Computed values

With r2SCAN+rVV10, we obtain for TiMn2Ga (space group #225) (biaxially strained by -1.2% in the (001) plane) (remark: doubtful) an average volume per atom of 14 Å3/atom. Calculations on KCdSbCl6 (space group #149) with optPBE-vdW yield a bulk modulus B_0 of 19 GPa. Calculations on Ru2Si (space group #189) with PBEsol+DMFT yield a largest persistent d-electron local moment in the paramagnet of 0.169 μB, a maximum short-time (τ = 0) d-shell moment of 1.538 μB and a quasiparticle mass enhancement of 1.227. Calculations on MgTa3C (space group #221) with DFT-PBEsol yield a density of states within about 0.2 eV of the Fermi energy of 1.008 states/eV per atom, a shear modulus (VRH average) of 18.29 GPa, a polycrystalline Young's modulus (Hill) of 53.24 GPa, a second-order elastic constant C11 of 244.0 GPa, a second-order elastic constant C12 of 175.3 GPa and a second-order elastic constant C44 of 11.66 GPa. Calculations on V5Ag (space group #65) with vdW-DF yield an average volume per atom of 15 Å3/atom. With DFT-PBEsol, we obtain for zinc-blende magnesium selenide (space group #216) (biaxially strained by +1.5% in the (001) plane) a static dielectric constant of 7. With DFT-r2SCAN, we obtain for K2Pt3Se4 (space group #69) an average volume per atom of 26 Å3/atom. Calculations on IrPt3 (space group I4/mmm) with DFT-PBEsol yield an average volume per atom of 15 Å3/atom. Calculations on HfIrRhIn (space group #119) with DFT-PBEsol yield a second-order elastic constant C13 of 169.4 GPa, a second-order elastic constant C33 of 310.9 GPa, a second-order elastic constant C44 of 110.3 GPa, an isotropically averaged Drude plasma energy of 4.890 eV, a Drude plasma frequency for light polarized along c of 8.023 eV and a direction-averaged ρλ of 16.62 10⁻¹⁶ Ω m². With PET-OMat-S (machine-learned potential), we obtain for Co2AlGa2 (space group #164) a bulk modulus B_0 of 132 GPa. Calculations on half-Heusler VNiSb (2.5 GPa) with CHGNet 0.3.0 (machine-learned potential) yield an average volume per atom of 17 Å3/atom. With DFT (LDA), we obtain for LaBi2As (space group C2/m) an average volume per atom of 27 Å3/atom. With DFT (LDA), we obtain for Ir2ZnGa (space group #123) an average volume per atom of 13 Å3/atom. Calculations on Zr2TiCu (space group #123) with DFT-PBEsol yield a second-order elastic constant C13 of 101.7 GPa, a second-order elastic constant C33 of 152.4 GPa, a second-order elastic constant C44 of 67.89 GPa, a Voigt-Reuss-Hill Poisson ratio ν_VRH of 0.324, an aggregate compressional wave velocity V_P of 5.153 km s⁻¹ and a polycrystalline shear wave velocity of 2.632 km s⁻¹. Calculations on AlAsSiSe (space group #156) with r2SCAN+rVV10 yield an average volume per atom of 24 Å3/atom. Calculations on NaIF6 (space group #148) with DFT-PBEsol yield a formation enthalpy of -1.9 eV/atom. Calculations on MgAl2TiO6 (space group #146) with DFT-PBEsol yield a lowest optical phonon frequency at Γ (imaginary shown as negative) of 241.8 cm⁻¹, an average high-frequency dielectric constant of 4.196, a static refractive index n(0) averaged over directions of 2.048 and a birefringence (n_e − n_o) of -0.080. Calculations on MgZn2In2O6 (space group #160) with MACE-MPA-0 (machine-learned potential) yield an average volume per atom of 13 Å3/atom. Calculations on Sc2GeSe (space group #166) with vdW-DF3-opt1 yield an average volume per atom of 20 Å3/atom. With PET-MAD-S 1.6 (machine-learned potential), we obtain for SrCaPt2Mg (space group #44) a bulk modulus B_0 of 61 GPa. With r2SCAN+SOC, we obtain for Nb2Zr4B3C (space group #5) a formation enthalpy of -0.5 eV/atom. With DD-RSH-CAM, we obtain for In3AlP3As (space group Pmm2) a computed electronic band gap of 1.6 eV. With optB88-vdW, we obtain for cubic antiperovskite Mg3NSb a computed electronic band gap of 0.8 eV. Experimentally, Mg3NSb (Pm-3m) has a smallest direct gap of 1.3 eV (film, 295 K, optical absorption onset). With DFT-r2SCAN, we obtain for ordered K2S0.5Se0.5 (space group #123) (remark: without LO-TO splitting) an ω_max(Γ) of 171 cm⁻¹. Calculations on Sr2Pt2InSi (space group #99) with PET-OMat-S (machine-learned potential) yield a formation enthalpy of -0.7 eV/atom. Calculations on Ag3AuInSn (space group #156) (cell parameters taken from Pd3AuInSn) with DFT-HSE06 yield a computed electronic band gap of 0.0 eV. With PBEsol0, we obtain for ZrTi2Pt3Si3 (space group #156) (biaxially strained by +1% in the (0001) plane) a computed minimum direct band gap of 2.874 eV. Calculations on Heusler Co2MnGa (space group Fm-3m) (-0.8% uniaxial strain along [110]) with DFT-HSE06 (remark: doubtful; without LO-TO splitting) yield an ω_max(Γ) of 258 cm⁻¹. Measurements on Co2MnGa (Fm-3m) find a highest zone-centre phonon of 260 cm⁻¹ (film, room-temperature infrared reflectance and transmittance). With DFT-r2SCAN, we obtain for AgPdH3 (space group #194) a density of states within about 0.2 eV of the Fermi energy of 0.128 states/eV per atom. With N12, we obtain for Cs3BrI2 (space group P-3m1) a formation enthalpy of -1.6 eV/atom. With DFT-PBEsol, we obtain for Zr2Ti2SnSb (space group #107) (cell parameters taken from Zr2Ti2BiSb) (remark: without LO-TO splitting) an ω_max(Γ) of 290 cm⁻¹. With r2SCAN+rVV10, we obtain for WCo (space group #51) (biaxially strained by +0.75% in the (001) plane) a density of states within about 0.2 eV of the Fermi energy of 0.815 states/eV per atom, an average electron speed at the Fermi level of 3.983 10⁵ m/s, a strain-induced change in total energy of 2.508 meV atom⁻¹ and an average in-plane stress (tensile positive) of 4.297 GPa.